{"formula": "MgSnGeO3", "sg": "Cm, monoclinic", "xc": "r2SCANh", "remark": "doubtful: it includes the strain energy of another functional's geometry", "energy of mixing from MgSn2O3 and MgGe2O3 in the C2/m structure [meV/atom]": 15.94}
{"formula": "Hf2Zr2N3", "sg": "P-1, triclinic", "xc": "r²SCAN", "density of states within about 0.4 eV of the Fermi level [states/eV per atom]": 0.360}
{"formula": "Ti2Au2Al3Ga", "sg": "Fmmm, orthorhombic", "xc": "r²SCAN", "formation energy [eV/atom]": -0.52}
{"formula": "Rb2ScInCl6", "sg": "R-3", "case": "neutral Rb vacancy, 30-atom cell", "xc": "r²SCAN", "net spin moment of the cell [μB]": 1, "largest spin moment on one atom [μB]": 0.388}
{"formula": "HfCoNi4", "sg": "F-43m", "case": "Au substituting for Ni, 1 in 16", "xc": "HSE06", "remark": "doubtful: it includes the strain energy of another functional's geometry", "substitution energy [eV]": 0.47}
{"formula": "chalcopyrite AgGaSe2", "xc": "HSE06", "theoretical widest gap near the Fermi level [eV]": 1.456, "theoretical gap between filled and empty levels [eV]": 1.456, "measured": "band gap = 1.8 eV (powder, optical band gap)"}
{"formula": "ZrCo4P2", "sg": "P42/mnm, tetragonal", "xc": "r²SCAN", "remark": "doubtful", "bulk modulus [GPa]": 173}
{"formula": "MgHfNiZn", "sg": "F-43m, cubic", "case": "Cd replacing Mg, 1-in-8 replacement", "xc": "HSE06", "density of states within about 0.4 eV of the Fermi level [states/eV per atom]": 0.408}
{"formula": "(11-20)-oriented PbSnPo2 surface", "sg": "R-3m, rhombohedral", "case": "slab thickness = 9.2 Å", "xc": "HSE06", "theoretical smallest direct gap [eV]": 0.827}
{"formula": "W4Ag", "sg": "I4/m", "case": "Mg substituting for Ag, 1 in 5", "xc": "SCAN", "remark": "doubtful: it includes the strain energy of another functional's geometry", "substitution energy [eV]": -1.12}
{"formula": "chalcopyrite ZnSnAs2", "sg": "I-42d, tetragonal", "case": "Fe replacing Sn, 1-in-10 replacement", "xc": "r²SCAN", "lattice constant a [Å]": 5.834, "lattice constant c [Å]": 11.69, "mean distance from the doped site to its 4 nearest neighbours [Å]": 2.422, "change in volume per atom [%]": -1.555}
{"formula": "(100)-oriented AuTlS2 surface", "sg": "P4/mbm, tetragonal", "case": "slab thickness = 11.1 Å", "xc": "HISS+SOC", "remark": "doubtful: it includes the strain energy of another functional's geometry", "surface energy [J/m2]": 0.14}
{"formula": "rock-salt ZrN", "sg": "Fm-3m", "xc": "optB86b-vdW", "remark": "doubtful: it includes the strain energy of another functional's geometry", "formation energy [eV/atom]": -1.99, "measured": "formation enthalpy = -87 kcal/mol, or -1.89 eV/atom (298 K)"}
{"formula": "W2S3", "sg": "P21/m, monoclinic", "xc": "PBEsol", "density of states within about 0.4 eV of the Fermi level [states/eV per atom]": 0.366}
{"formula": "La6As3TeSe2", "sg": "P-1, triclinic", "xc": "BEEF-vdW", "density of states within about 0.4 eV of the Fermi level [states/eV per atom]": 0.507}
{"formula": "Y2Cu2Te", "sg": "P-6m2, hexagonal", "case": "Ni replacing Cu (site 2 of 2), 1-in-12 replacement", "xc": "r²SCAN", "lattice constant a [Å]": 4.119, "lattice constant c [Å]": 7.855, "mean distance from the doped site to its 3 nearest neighbours [Å]": 2.373, "change in volume per atom [%]": -0.362}